In3Al2P2As3 (space group Imm2) by DFT-PBEsol → calculated band gap 0.7 eV
Au6CdSb (space group Pmm2, orthorhombic) by PBEsol+D3(BJ) → density of states within about 0.2 eV of the Fermi level 0.257 states/eV per atom
Co2NiGa (space group P4/mmm, tetragonal), at the lattice parameters of Pt2NiGa by r2SCAN+SOC → calculated band gap 0.0 eV
CdSn5O6, two-dimensional crystal, +1.6% equibiaxial in-plane strain by DFT-r2SCAN → energy relative to the unstrained cell 2.993 meV/atom, mean in-plane stress, positive in tension 0.952 N/m
LiLaNiSi (space group F-43m, cubic) by MACE-MPA-0 (machine-learned potential) (remark: without LO-TO splitting) → highest zone-center phonon frequency 406 cm-1
CrFeCo4Al2 (space group R-3m) by DFT-HSE06 → calculated band gap 0.0 eV
Hf3Pt (space group Cmcm, orthorhombic) by r2SCAN+rVV10 (remark: doubtful: it includes the strain energy of another functional's geometry) → formation energy -0.6 eV/atom
HfNi2Si2 (space group I4/mmm, tetragonal), uniaxially strained by -1.5% along [100] by vdW-DF2 → calculated band gap 0.0 eV
Sr2FeTaO6 (space group P4/mmm, tetragonal), under biaxial strain of +3% in the (001) plane by PET-OMat-S (machine-learned potential) → volume 14 Å³/atom; vs measured: unstrained Sr2FeTaO6 (P21/c): volume = 12.57 Å³/atom (diffraction)
BaAg2PbSSe3 (space group Cm, monoclinic) by SCAN → reflectance at 589 nm 20.34 %, refractive index at 589 nm 2.325, extinction coefficient at 589 nm 0.787, refractive index at 193 nm 1.660, extinction coefficient at 193 nm 1.671
Fe2AlB2 (space group Cmmm) by PBEsol+SOC → density of states within about 0.2 eV of the Fermi level 0.508 states/eV per atom, largest spin moment on one atom 1.207 μB, largest orbital moment on one atom, in size 0.005 μB; vs measured: ordered moment = 1.4 μB (orthorhombic AlFe2B2 type, for Fe, neutron powder diffraction)
NiGeO3 (space group R-3), R-3 order with 25% unlike pairs by Hartree-Fock → net magnetic moment 0.4 μB/atom
Zr7In (space group Cmmm), at 3 GPa by DFT-r2SCAN → lattice constant a 6.457 Å, lattice constant b 12.93 Å, lattice constant c 4.264 Å, density 7.029 g/cm³, mean distance to the nearest neighbour 3.103 Å, mean distance from the Zr site to its first shell of neighbours 3.301 Å
Mn4Co2SnSi (space group P-4m2, tetragonal) by DFT-PBEsol (remark: doubtful) → density 8.528 g/cm³, mean distance to the nearest neighbour 2.442 Å, lattice constant a 4.010 Å, lattice constant c 5.864 Å, mean distance from the Sn site to its 8 nearest neighbours 2.566 Å
Mg5Co6Al (space group Immm, orthorhombic) by DFT-HSE06 (remark: doubtful: the cell isn't fully relaxed) → formation energy 0.0 eV/atom
Co7CuN2 (space group P4/mmm, tetragonal) by HSE12s → largest spin moment on one atom 1.889 μB